We ran r²SCAN+rVV10 on GeIr2O7 (P42/mnm, tetragonal) and found that its cell volume per atom is 10.6 Å³ per atom.
We ran r²SCAN on Li4FeNbSi2O9(O2) (Pm, monoclinic) and found that its cell volume per atom is 10.3 Å³ per atom.
When InGaS (P3m1, trigonal) is calculated with r²SCAN+rVV10, the cell volume per atom is 25.0 Å³ per atom.
We ran r²SCAN on Y2Ge (Pmma) and found that its cell volume per atom is 26.3 Å³ per atom.
When MgTaO3 (Pbcn, orthorhombic) (non-spin-polarized) is calculated with r²SCAN, the cell volume per atom is 11.0 Å³ per atom.
When MnRhO2(SeO3) (P21/c, monoclinic) is calculated with r²SCAN+U+rVV10, the cell volume per atom is 11.4 Å³ per atom.
We ran r²SCAN on Ta4MnC3 (P63/mmc, hexagonal) (non-spin-polarized) and found that its cell volume per atom is 12.2 Å³ per atom.
When BaV3Au (P4/nmm, tetragonal) is calculated with r²SCAN, the cell volume per atom is 22.2 Å³ per atom.
When ordered GeSe0.5S0.5 (R3m, rhombohedral) is calculated with rev-vdW-DF2, the cell volume per atom is 21.8 Å³ per atom.
When Mn2AlC (R-3m, rhombohedral) is calculated with r²SCAN, the cell volume per atom is 11.3 Å³ per atom.
We ran r²SCAN on Sr5Ru3 (P-3, trigonal) and found that its cell volume per atom is 44.4 Å³ per atom.
We ran r²SCAN+U on monoclinic NaNiO2 and found that its cell volume per atom is 9.8 Å³ per atom. In experiments on it, the volume is 9.98 Å³/atom (diffraction).
When GeNb2O5 (P1, triclinic) is calculated with r²SCAN, the cell volume per atom is 14.9 Å³ per atom.
When A15 Mo (non-spin-polarized) is calculated with r²SCAN, the cell volume per atom is 15.9 Å³ per atom. As measured, Mo (Im-3m) has a volume of 15.58 Å³/atom (diffraction).
When BeCN2 (I-4m2, tetragonal) is calculated with r²SCAN, the cell volume per atom is 9.4 Å³ per atom.
We ran r²SCAN on Ca3La2Fe2Nb2As2N6S (I4/mmm, tetragonal) and found that its cell volume per atom is 16.6 Å³ per atom.
When CuHgPCl (P21/c, monoclinic) is calculated with r²SCAN+rVV10, the cell volume per atom is 21.8 Å³ per atom.
We ran r²SCAN on ordered Sn0.25Ge0.25Si0.5 (P-1, triclinic) (non-spin-polarized) and found that its cell volume per atom is 24.4 Å³ per atom.
When RbSbO3 (R-3) is calculated with r²SCAN, the cell volume per atom is 16.6 Å³ per atom.
We ran r²SCAN on Co2B (I4/mcm, tetragonal) and found that its cell volume per atom is 8.6 Å³ per atom. In experiments on it, the volume is 8.85 Å³/atom (diffraction).
We ran HSE on Bi12NiO20 (I23) and found that its cell volume per atom is 16.1 Å³ per atom.
We ran r²SCAN on Rh2FeAl (Fm-3m, cubic) and found that its cell volume per atom is 13.3 Å³ per atom.
When ScVO4 (P21212, orthorhombic) is calculated with r²SCAN, the cell volume per atom is 13.4 Å³ per atom. Experiment gives ScVO4 (I41/amd) a volume of 11.79 Å³/atom (296 K, diffraction).
We ran r²SCAN+rVV10 on GaCrMoTe4 (P3m1, trigonal) and found that its cell volume per atom is 26.1 Å³ per atom.
When Cr3Mn3In2 (P-4m2, tetragonal) is calculated with r²SCAN, the cell volume per atom is 16.6 Å³ per atom.
We ran r²SCAN on Zn2RhO4 (Imma, orthorhombic) and found that its cell volume per atom is 10.9 Å³ per atom.
We ran r²SCAN on Ti6Fe7Zn5 (R-3m, rhombohedral) and found that its cell volume per atom is 13.9 Å³ per atom.
We ran r²SCAN on Ta2VN5 (P-1, triclinic) and found that its cell volume per atom is 12.3 Å³ per atom.
When Sr2Zn2TiN4 (Aea2, orthorhombic) is calculated with r²SCAN, the cell volume per atom is 14.2 Å³ per atom.
We ran r²SCAN on HfRu3 (Pm-3m, cubic) and found that its cell volume per atom is 15.1 Å³ per atom.
We ran r²SCAN on Tl2Sn2TaO5 (Cmmm, orthorhombic) and found that its cell volume per atom is 21.0 Å³ per atom.
When Al4Si3 (R3, rhombohedral) is calculated with r²SCAN, the cell volume per atom is 14.9 Å³ per atom.